Simulation summary

## CsCuO2 [Fd-3m]
r²SCAN+rVV10 results
net magnetic moment μ: 0.04 μB/atom

## PbTe2F10 [P-4m2]
r2SCAN results
net magnetic moment μ: 0.00 μB/atom

## Ca6MoTeO12 [R-3]
r2SCAN results
net magnetic moment μ: 0.00 μB/atom

## Li3AlN2 (lithium aluminum nitride) [Pn-3m]
r2SCAN results
modulus of rigidity (G): 128 GPa
elastic modulus: 291 GPa

## YC2O4Br3 [C2/m]
r²SCAN+rVV10 results
net magnetic moment μ: 0.00 μB/atom

## FeO [I41/a]
r²SCAN+U results
heat of formation: -1.43 eV atom⁻¹
experiment: FeO (Fm-3m): formation enthalpy = -272 kJ/mol

## Ta3NbSiTe4 [Pbam]
r²SCAN+rVV10 results
V/N: 26.2 Å3/atom

## Ba2EuBiO6 [R-3], U: 5, valence: 3
r²SCAN+U, with Eu³⁺ and U = 5 eV results
r2SCAN+U band gap including 4f electrons: 2.38 eV

## LiMg2Rh [Fm-3m]
r2SCAN results
heat of formation: -0.36 eV atom⁻¹

## Rb2AgInCl6 double perovskite
r²SCAN+rVV10 results
heat of formation: -1.69 eV atom⁻¹

## EuCuBi [P63/mmc]
HSE06 results
computed band gap E_g: 0.00 eV
experiment: band gap = 0 eV (hexagonal ZrBeSi-type, metallic, no gap)

## Li2FeAlO4 [C2221]
r²SCAN+U results
density: 3.03 g/cm^3

## HgCr2Se3S [Imm2]
r²SCAN fit to orders results
spin-wave bandwidth (total-energy mapping method): 89 meV
Weiss temperature θ from a fit to spin-configuration energies: 307 K
magnon stiffness by total-energy mapping analysis: 94 meV Å²

## Sr3TiO5 [C2]
HSE06 results
computed E_g^dir: 4.06 eV

## Ba2YO2(AsO4) [Amm2]
HSE06 results
net magnetic moment μ: 0.00 μB/atom

## LiMgH2(BH4) [P-1]
r2SCAN results
heat of formation: -0.27 eV atom⁻¹

## Co3Si2O5(OH)4 [P31m]
r²SCAN+U+rVV10 results
remark: the magnetic order is undecided
maximum local magnetic moment: 2.61 μ_B
magnetic polarization J: 0.59 T
energy advantage of parallel spin alignment over the best alternative arrangement: 0.0 meV per magnetic atom

## CaNiSb [P4/nmm]
r²SCAN+rVV10 results
V/N: 21.6 Å3/atom

## delafossite silver chromium dioxide [R-3m], double counting: following, kelvin: 600
PBEsol+DMFT at 600 K results
magnetic-ion PDOS normalized to the total DOS at the poorer DMFT gap edge (0 when the gap is absent or determined by a wide band): 30 %

## Cu2MoSe4 [P-42m]
r²SCAN+rVV10 results
net magnetic moment μ: 0.00 μB/atom

## LiLuO2 [R-3m]
HSE06 results
computed band gap E_g: 6.04 eV

## CsK2BO3 [Pmmn]
r2SCAN results
V/N: 18.3 Å3/atom

## ordered KTe0.5Se1.5 [P-3]
r²SCAN+rVV10 results
heat of formation: -0.80 eV atom⁻¹

## LiVF3 [I4122]
r2SCAN results
maximum local magnetic moment: 2.17 μ_B
magnetic polarization J: 0.00 T
energy advantage of parallel spin alignment over the best alternative arrangement: -43 meV per magnetic atom

## NaMo6S8 [R-3]
r2SCAN results
net magnetic moment μ: 0.00 μB/atom

## GdNbH8 [C2/c]
r2SCAN results
remark: the magnetic order is undecided
net magnetic moment μ: 0.70 μB/atom

## MgCu5Al2 [P4/mmm]
PBE results
net magnetic moment μ: 0.00 μB/atom

## CaSiN2 [Pna21]
evGW0 results
computed band gap E_g: 5.72 eV
experiment: CaSiN2 (Pbca): optical gap = 4.5 eV (at an unstated temperature, by diffuse reflectance)

## Y3Pd4Ga7 [Immm]
r2SCAN results
net magnetic moment μ: 0.00 μB/atom

## MoPO4 [Pnma]
a test of r²SCAN+U's magnetic order (no splitting calculated) results
mean altermagnetic spin-splitting energy calculated with the HSE06 hybrid functional: 0.000 eV

## MgTi6N3 [R-3m]
r2SCAN results
heat of formation: -1.26 eV atom⁻¹

## CaMnP2 [Amm2]
r2SCAN results
maximum local magnetic moment: 3.58 μ_B
magnetic polarization J: 0.00 T
energy advantage of parallel spin alignment over the best alternative arrangement: -498 meV per magnetic atom